DFT results

Calculations on Pt substituting for Sn in D019 Fe3Sn [P63/mmc] (1 in 6) with r²SCAN (remark: doubtful: the cells may differ in a second way, such as a distortion that only some of them made, so their differences needn't come from the stated change) yield an a-axis lattice constant of 5.474 Å, a c of 4.300 Å, an average of the 12 shortest interatomic distances from the doping site of 2.689 Å and a change in average atomic volume of -1.491 %.

Calculations on the neutral P_In defect (site 5 of 7) in In7N2PAs4 [Imm2, no. 44] (28-atom supercell) with r²SCAN (remark: doubtful: a label or description may not fit the structure that was computed) yield an average nearest-neighbor outward relaxation at the defect site of -0.645 Å.

With r²SCAN, we obtain for the Mg_Li defect in layered LiRhO2 [R-3m, no. 166] (sublattice concentration 1/13) a theoretical widest band gap in the vicinity of the Fermi level of 1.632 eV and a theoretical highest occupied to lowest unoccupied eigenvalue gap of 0.000 eV.

With PET-OMat-S (machine-learned potential), we obtain for marcasite-type NiSe2 a mean atomic volume of 18.1 Å3/atom. Measurements on NiSe2 (Pa-3) find a volume of 17.65 Å³/atom (diffraction).

With HSE06, we obtain for MgHg4STe4 [Imm2, no. 44] a theoretical widest band gap in the vicinity of the Fermi level of 0.270 eV and a theoretical highest occupied to lowest unoccupied eigenvalue gap of 0.270 eV.

With r²SCAN, we obtain for the (100) facet of Fe5Ga [C2/m, no. 12] (d_slab = 10.4 Å) a magnetic moment of 2.23 μ_B/atom.

Calculations on the neutral Al_i defect in Zr6AlTe2 [P31m, no. 157] (27-atom supercell) with r²SCAN yield a N(E) within ~0.4 eV of EF of 0.635 states/eV per atom.

Calculations on the Hf_Y defect in YIrSi [Pnma, no. 62] (x_Hf = 25%) with HSE06 yield a N(E) within ~0.4 eV of EF of 0.264 states/eV per atom.

Calculations on the (101) facet of CoNi5 [P4/mmm, no. 123] (d_slab = 7.1 Å) with PBEsol yield a surface energy σ of 2.73 J/m^2.

With r²SCAN, we obtain for La2YNi2B2N3 [I4/mmm, no. 139] an a-axis lattice constant of 3.662 Å, a c of 19.95 Å, a mass density of 6.798 g cm⁻³, a mean nearest-neighbour (NN) spacing of 2.008 Å and a smallest interatomic separation of 1.454 Å.

With HSEsol, we obtain for MnNi2Cu [I4/mmm, no. 139] a N(E) within ~0.2 eV of EF of 0.336 states/eV per atom, a spin polarization ratio near the Fermi energy of -33.30 % and a maximum site-projected spin moment of 3.937 μB.

With HSE06, we obtain for the neutral V_Cs defect in CsKCdSn [Amm2, no. 38] (32-atom supercell, referenced to the pure elements) (remark: doubtful: it includes the strain energy of another functional's geometry) an E_form of 1.14 eV.

With HSE06, we obtain for the (311) surface of Ag [Fm-3m] (12.2 Å film) (remark: doubtful: it includes the strain energy of another functional's geometry) a surface energy σ of 0.87 J/m^2. When Ag (Fm-3m) is measured, the mean surface energy is 1.14 J/m² (crystal-vapour).

With PBEsol, we obtain for CaLaAgTe3 [Cmcm, no. 63] a mean atomic volume of 30.3 Å3/atom.

Calculations on the neutral Te_Sn defect in MgCu2SnTe4 [P-42m, no. 111] (32-atom supercell) with r²SCAN+SOC yield a N(E) within ~0.4 eV of EF of 0.184 states/eV per atom.

With PBEsol, we obtain for WMoGeSi3 [P4mm, no. 99] a N(E) within ~0.4 eV of EF of 0.155 states/eV per atom.

Calculations on Rb8SiGeO8 [P1, no. 1] with PBEsol yield a CBM effective mass of 0.40 m₀.

With r²SCAN, we obtain for Ca3MgO4 [Pmmm, no. 47] a theoretical widest band gap in the vicinity of the Fermi level of 4.490 eV and a theoretical highest occupied to lowest unoccupied eigenvalue gap of 4.490 eV.

With r²SCAN, we obtain for N substituting for O (2-fold site) in Ba5V5O14 [P-3m1] (1 in 14) an a-axis lattice constant of 5.772 Å, a c of 12.03 Å, a mean separation between the doped site and its nearest neighbour (NN) of 1.642 Å and a change in average atomic volume of -0.048 %.

Calculations on the (010) surface of Sr2PtZn [P21/m] (4.4 Å film) with PBEsol yield a N(E) within ~0.2 eV of EF of 0.231 states/eV per atom.

With WC, we obtain for the (001) facet of HfTaSi [I4/mmm, no. 139] (d_slab = 21.7 Å) a N(E) within ~0.2 eV of EF of 0.576 states/eV per atom.

With PBEsol, we obtain for CoPt [P4/nmm, no. 129] an elastic tensor component C12 of 127.7 GPa, an elastic tensor component C13 of 197.2 GPa, an elastic tensor component C33 of 342.9 GPa, an elastic tensor component C44 of 134.2 GPa, a maximum site-projected spin moment of 1.855 μB and a VRH Poisson's ratio of 0.305. When CoPt (CuAuI type, P4/mmm) is measured, the ordered moment is 1.6 μB (for Co, ordered).

Calculations on RbSnCl3 [P2_1/m, no. 11] with r²SCAN yield a mean atomic volume of 33.3 Å3/atom.

With rVV10, we obtain for MgSnAt4 [C2/m, no. 12] a formation enthalpy of -0.79 eV per atom.

With HSE06, we obtain for the (010) facet of TiTaMo3 [Fmm2, no. 42] (d_slab = 9.1 Å) a vacuum work function of 4.72 eV.

Calculations on MgTeMoO6 [P2_12_12, no. 18] with SOGGA11 (remark: doubtful: it includes the strain energy of another functional's geometry) yield a formation enthalpy of -1.55 eV per atom.

Calculations on Fe3Al2Ge [P6_3/mmc, no. 194] with HSE06 yield a N(E) within ~0.4 eV of EF of 0.352 states/eV per atom, a spin polarization ratio near the Fermi energy of -35.22 % and a maximum site-projected spin moment of 2.552 μB.

With r²SCAN, we obtain for Hf3TaSiGe [Aem2, no. 39] a N(E) within ~0.4 eV of EF of 0.385 states/eV per atom, a modulus of rigidity (Hill average) of 113.9 GPa, a Hill-averaged Young's modulus of 276.7 GPa, a VRH Poisson's ratio of 0.214, a polycrystalline longitudinal elastic wave velocity vl of 5.007 km/s and a S-wave velocity of the polycrystalline material of 3.019 km/s.

With HISS, we obtain for Hf2WGa3 [R-3m] a N(E) within ~0.4 eV of EF of 0.369 states/eV per atom, a modulus of rigidity (Hill average) of 103.6 GPa, a Hill-averaged Young's modulus of 257.6 GPa, an elastic tensor component C11 of 281.2 GPa, an elastic tensor component C12 of 96.87 GPa and an elastic tensor component C13 of 110.3 GPa.

Calculations on YBi5Sc2O12 [P1, no. 1] with SevenNet-0 (machine-learned potential) yield a mean atomic volume of 15.9 Å3/atom.

With r²SCAN+rVV10, we obtain for the (11-20) facet of GaPbIO6 [P312, no. 149] (d_slab = 5.2 Å) a surface energy σ of 1.05 J/m^2.

Calculations on the (100) facet of CaPt3Si [I4mm, no. 107] (d_slab = 8.0 Å) with HSE06 yield a vacuum work function of 4.03 eV.